Crystal  Space group  System  Theory  Remark  Result  lab value
gadolinium oxyselenide (Gd2O2Se)  P-3m1  -  MACE-MPA-0 (machine-learned potential)  -  highest Gamma-point phonon wavenumber of the calculated cell 452.1 cm-1  -
ScCdGa  P-6m2  in the unit cell of ScAgGa  HSE  -  near-Fermi-level density of states (DOS, window half-width ≈ 0.2 eV) 0.461 states/eV per atom; mean Fermi velocity ⟨vF⟩ 6.423 10⁵ m/s  -
Li2AgPS4  I-42m  -  PBEsol+D3(BJ)  -  V/N 18.7 Å^3/atom  -
MgCd5S4Te2  P1  -  PET-MAD-S 1.6 (machine-learned potential)  -  lowest q = 0 optical phonon frequency ν_opt (minus sign if imaginary) 34.70 cm-1  -
Hg2SnPbAs4  I-42m  -  HSE  -  bulk modulus K 53 GPa  -
TiVMoRuN2  C2  -  GGA-PBEsol  doubtful: it relaxed to a cell whose proportions differ from the given one's by over 8%  V/N 11.1 Å^3/atom  -
strontium iron tungstate (Sr2FeWO6)  Fm-3m  -  GGA-PBEsol  -  near-Fermi-level density of states (DOS, window half-width ≈ 0.2 eV) 0.190 states/eV per atom; spin polarisation in the vicinity of the Fermi level -99.99 %; maximum site-projected spin moment 3.574 Bohr magnetons  Sr2FeWO6 (P21/c): ordered moment = 3.86 μB (for Fe, 10 K, neutron powder diffraction)
CuNb2Sb3  P-4m2  -  HSE  -  bulk modulus K 134 GPa  -
Sr2LuAgF8  I4/mmm  -  PET-MAD-S 1.6+D3(BJ) (machine-learned potential)  -  V/N 14.8 Å^3/atom  -
VIr3  P63/mmc  -  HSE  doubtful  near-Fermi-level density of states (DOS, window half-width ≈ 0.2 eV) 0.293 states/eV per atom  -
ordered Sn0.5Ge0.5O2  I-4m2  (001) biaxial strain, ε = -2.4%  HSE  -  theoretical electronic band gap 3.26 eV  -
BaMnSn  P4/nmm  -  PET-OMat-S (machine-learned potential)  -  bulk modulus K 30 GPa  -
ZnLa2SiO6  R-3  -  GGA-PBEsol  without LO-TO splitting  ω_max(Γ) 744 cm-1  -
Ga3AlSb3N  Pmm2  -  PET-OMat-S (machine-learned potential)  without LO-TO splitting  ω_max(Γ) 462 cm-1  -
La4Pt2CuAg5  Fmm2  -  r²SCAN  -  ρ_calc 9.031 g/cm³; ⟨dNN⟩ 2.810 Å; a-axis length 7.529 Å; lattice constant b 9.470 Å; lattice parameter c 15.97 Å; mean Cu–neighbor distance (3 nearest neighbors) 2.562 Å  -
CaFeCoP2  I-4m2  -  MACE-MPA-0 (machine-learned potential)  without LO-TO splitting  ω_max(Γ) 343 cm-1  -
Al2BAs3  I-4m2  (001) biaxial strain, ε = -0.75%  r²SCAN  without LO-TO splitting  ω_max(Γ) 595 cm-1  -
diplatinum silicide (Pt2Si)  P4/nmm  -  r²SCAN  -  ρ_calc 15.40 g/cm³; ⟨dNN⟩ 2.332 Å; a-axis length 3.807 Å; lattice parameter c 6.223 Å; average distance from the Pt site to the atoms in its nearest-neighbour shell 2.702 Å  Pt2Si (I4/mmm): density = 16.268 g/cm³ (X-ray)
Rb2ZrCl2I4  C2/m  (001) biaxial strain, ε = +1%  HSE  -  V/N 41.1 Å^3/atom  -
CsLi2Bi  Pmmn  -  PET-MAD-S 1.6 (machine-learned potential)  -  G_VRH 10.19 GPa; Young's modulus (Voigt–Reuss–Hill average) 24.88 GPa; highest Gamma-point phonon wavenumber of the calculated cell 381.9 cm-1; Poisson's ratio (Voigt–Reuss–Hill average) 0.221; speed of sound (longitudinal, polycrystalline) 2.553 km/s; polycrystalline shear wave velocity 1.528 km/s  -
In7Pb2  P-31m  -  vdW-DF-C09  -  lowest q = 0 optical phonon frequency ν_opt (minus sign if imaginary) 27.91 cm-1  -
Ta3W2Ru  Cmm2  -  GGA-PBEsol  -  lowest q = 0 optical phonon frequency ν_opt (minus sign if imaginary) 57.93 cm-1  -
CoAuNi  I4mm  -  PET-OMat-S (machine-learned potential)  -  G_VRH 59.86 GPa; Young's modulus (Voigt–Reuss–Hill average) 160.3 GPa; elastic modulus C11 261.0 GPa; elastic modulus C12 113.1 GPa; elastic modulus C13 139.8 GPa; elastic modulus C33 194.3 GPa  -
Mo2WAl9  Fmmm  -  vdW-DF2  -  V/N 15.8 Å^3/atom  -
Tl2ZrCl4IBr  Cm  (001) biaxial strain, ε = +1.5%  r²SCAN  without LO-TO splitting  ω_max(Γ) 304 cm-1  -
Au3InSb2  I4/mmm  -  HSE  -  near-Fermi-level density of states (DOS, window half-width ≈ 0.2 eV) 0.278 states/eV per atom  -
Cs4TlI4Cl  I4  uniaxial strain ∥ [100]: -0.8%  DFT-LDA  -  V/N 47.6 Å^3/atom  -
KTaO3  Pm-3m  started as P4mm  GGA-PBEsol  -  G_VRH 128.9 GPa; Young's modulus (Voigt–Reuss–Hill average) 319.5 GPa; elastic modulus C11 456.0 GPa; elastic modulus C12 78.13 GPa; elastic modulus C44 99.41 GPa  shear modulus = 124 GPa, Young's modulus = 316 GPa, C11 = 434.4 GPa (cubic perovskite, single crystal, Brillouin scattering), C12 = 102.7 GPa (cubic perovskite, single crystal, Brillouin scattering), C44 = 99 GPa (cubic perovskite, single crystal, Brillouin scattering)
BaPdSn  P6_3/mmc  in the unit cell of BaCuSn  GGA-PBEsol  -  ⟨dNN⟩ 2.920 Å; mean Pd-site bond distance (CN = 3) 2.580 Å  -
Ga4PAs2Sb  I-4  -  HSE  -  V/N 23.6 Å^3/atom  -
In2Si2TeS5  Cm  -  BEEF-vdW  -  electron effective mass m* 0.22 m₀  -
YHf2N3  P-3m1  -  MACE-MPA-0 (machine-learned potential)  -  V/N 12.5 Å^3/atom  -